First-principles data

When bcc tungsten is calculated with MS2, the density of states within about 0.4 eV of the Fermi energy is 0.475 states/eV per atom. When PdPtSi<sub>2</sub> (space group P2<sub>1</sub>/m) is calculated with DFT (PBE) (remark: without LO-TO splitting), the ω<sub>max</sub>(Γ) is 379 cm-1. We ran SevenNet-l3i5 (machine-learned potential) on the (11-20) surface of TiNiSi4 (space group R-3m) (7.3 Å film) and found that its surface energy is 1.47 J/m². We ran PET-OMat-S (machine-learned potential) on Al<sub>2</sub>NiTa (space group I-4m2) and found that its enthalpy of formation is -0.22 eV/atom. We ran r2SCAN meta-GGA on a Ti<sub>Ta</sub> center in ferroelectric lithium tantalate (space group R3c) (1 in every 8 substituted) (remark: doubtful: it includes the strain energy of another functional's geometry) and found that its substitution energy E<sub>sub</sub> is 2.69 eV. When SbAsP<sub>2</sub> (space group P1) is calculated with PET-MAD-S 1.6+D3(BJ) (machine-learned potential) (remark: doubtful: it relaxed to a cell whose proportions differ from the given one's by over 8%), the highest Γ-point phonon frequency of the simulation cell is 336.4 cm-1 and the enthalpy of mixing ΔH<sub>mix</sub> from the Cmc21 end members AsP and SbP is 16.28 meV per atom. When a neutral O vacancy (site 4 of 5) in MgZn4O5 (space group R3m) (30-atom cell, from the pure elements) is calculated with optB88-vdW (remark: doubtful: it includes the strain energy of another functional's geometry), the formation energy E<sub>f</sub> is 4.19 eV. In the lab, bulk SnS2 (CdI2 type, P-3m1) shows a smallest direct gap of 2.88 eV (single crystal, forbidden direct transitions, optical absorption). When a free-standing 2D crystal of 4H-tin(IV) sulfide (3-layer stack) is calculated with PBE+D3(BJ), the calculated min. direct gap is 1.564 eV. When LuLa<sub>3</sub>O<sub>6</sub> (space group P3m1) is calculated with MACE-MPA-0 (machine-learned potential), the enthalpy of formation is -3.59 eV/atom. In experiments on bulk WS2 (P63/mmc), the smallest direct gap is 1.97 eV (spectroscopic ellipsometry). We ran DFT-LDA on a sheet of WS2 (space group P63/mmc) (1 layer) and found that its calculated min. direct gap is 2.047 eV. When bulk PbS (Fm-3m) is measured, the band gap is 0.41 eV (powder, diffuse reflectance). We ran HSE06 hybrid DFT on a (110) slab of galena (lead(II) sulfide) (18.8 Å slab) and found that its calculated energy gap is 0.56 eV. We ran optB88-vdW on a N<sub>Se</sub> center (next to 3 Nb) in NbWS<sub>2</sub>Se<sub>2</sub> (space group P3m1) (1 in every 8 substituted) and found that its substitution energy E<sub>sub</sub> is 0.56 eV. We ran r2SCAN meta-GGA on a neutral Se vacancy (site 1 of 3) in a sheet of As2Se3 (30-atom cell) (remark: doubtful) and found that its VBM depth below vacuum is 5.53 eV. We ran r2SCAN meta-GGA on a neutral V<sub>Al</sub> center in AlW<sub>2</sub>Hf<sub>2</sub>C<sub>3</sub> (space group P-3m1) (48 atoms per supercell, pure elements as reference) (remark: doubtful: it includes the strain energy of another functional's geometry) and found that its formation energy E<sub>f</sub> is 2.65 eV. When a (10-10) slab of ZnPbSSe (space group P6<sub>3</sub>mc) (6.8 Å slab) is calculated with r2SCAN meta-GGA, the calculated energy gap is 2.30 eV. When the (11-20) surface of L11 NiCu (space group R-3m) (4.9 Å film) is calculated with RPBE (remark: doubtful: it includes the strain energy of another functional's geometry), the surface energy is 2.19 J/m². We ran DFT (PBEsol) on FeMnBi<sub>2</sub>O<sub>6</sub> (space group R3) and found that its enthalpy of formation is -1.40 eV/atom. When ordered Al<sub>0.5</sub>In<sub>0.5</sub>GaZnO<sub>4</sub> (space group C2/m) is calculated with DFT (PBEsol), the static k value is 11.1. We ran DFT (PBE) on a neutral V<sub>N</sub> center in wurtzite aluminum nitride (space group P6<sub>3</sub>mc) (cell size N<sub>atoms</sub> = 36) and found that its maximum spin magnetic moment on a single atom is 0.039 μB. When the (11-20) surface of ScTlSe2 (space group R-3m) (3.9 Å film) is calculated with DFT (PBE) (remark: doubtful: it includes the strain energy of another functional's geometry), the surface energy is 0.32 J/m². We ran DFT (PBEsol) on a (11-20) slab of ordered Cd<sub>0.5</sub>Hg<sub>0.5</sub>S<sub>0.5</sub>Te<sub>0.5</sub> (space group R3m) (4.4 Å slab) and found that its VBM depth below vacuum is 5.46 eV. We ran optB88-vdW on a neutral V<sub>W</sub> center (next to 6 S) in ordered W<sub>0.5</sub>Mo<sub>0.5</sub>SeS (space group P3m1) (36 atoms per supercell, pure elements as reference) (remark: doubtful: it includes the strain energy of another functional's geometry) and found that its formation energy E<sub>f</sub> is 5.38 eV. When YInGe2O7 (space group C2) is calculated with DFT (PBE), the average distance between Ge and its 4 nearest neighbours is 1.776 Å. We ran HSE06@PBE on B2CSe (space group R3m) and found that its calculated energy gap is 1.32 eV.